| crystal | space group | case | theory | theoretical lowest direct band-gap energy E_dir [eV] | experimental value |
|---|---|---|---|---|---|
| InAlO3 | #160 | uniaxial [11-20] strain of +1.5% | DD-PBE0 | 4.780 | - |
| bct Si | #139 | uniaxial [001] strain of +0.75% | HSE06 | 0.822 | unstrained Si (diamond, Fd-3m): smallest direct gap = 3.4 eV (approximate) |
| CaAuF5 | P-1 | -0.5% biaxial strain in the (001) plane | HSE06 | 4.646 | - |
| Y2In2GaN5 | R-3m | -2.25% biaxial strain in the (10-10) plane | GW (G₀W₀@HSE06) | 2.554 | - |
| LaY3Pd4O10 | #6 | (001) biaxial strain, ε = +1.2% | HSE06 | 2.900 | - |
| Al3BN3P | #156 | - | WC | 1.520 | - |
| BiSc3S2Te4 | #160 | - | HSE06+D3(BJ) | 1.709 | - |
| BaO2 | Pa-3 | - | EV93 | 2.955 | - |
| RbIn2TlSe4 | #187 | (10-10) biaxial strain, ε = -2% | DSH+SOC | 1.770 | - |
| RhAl3S6 | #148 | uniaxial [0001] strain of +0.8% | HSE06 | 2.176 | - |
| HfS3 | #11 | uniaxial [010] strain of +1.5% | SOGGA11-X | 3.829 | HfS3 (monoclinic ZrSe3-type, P21/m): smallest direct gap = 2.3 eV (nanostructure, UV-vis-NIR absorption) |
| TaPO5 | P4/nmm | at 10 GPa | WC | 4.318 | - |
| CaAl2B2O7 | #155 | - | HSE12s | 6.787 | - |
| Zn3Ga2Se6 | #146 | uniaxial [0001] strain of +1% | r2SCAN | 1.719 | - |
| In2Si2S3O3 | #1 | - | optB88-vdW | 1.810 | - |
| Zn4Sn3GeN8 | #1 | at 15 gigapascals | AM05 | 0.864 | - |
| Pb3SnSTe3 | #160 | uniaxial [0001] strain of +2% | TPSSh | 0.988 | - |
| 4H-SnS2 | #186 | at 4 gigapascals | HSE06+D3(BJ) | 2.240 | SnS2 (CdI2 type, P-3m1) at ambient pressure: smallest direct gap = 2.88 eV (single crystal, forbidden direct transitions, optical absorption) |
| Ba2LaTaO6 | #12 | (001) biaxial strain, ε = -3% | evGW0@r2SCAN | 5.495 | - |
| LuCoH6 | R-3m | +1.5% biaxial strain in the (0001) plane | r2SCAN | 2.420 | - |
| KRbRuSe2Cl4 | I-4m2 | - | PBEsol | 0.421 | - |
| CaCdZn2Te4 | #160 | - | DSH | 2.128 | - |
| MgMoN2 | P63/mmc | - | AK13 | 1.768 | - |
| C9Si | #160 | - | MS-B86bl | 3.300 | - |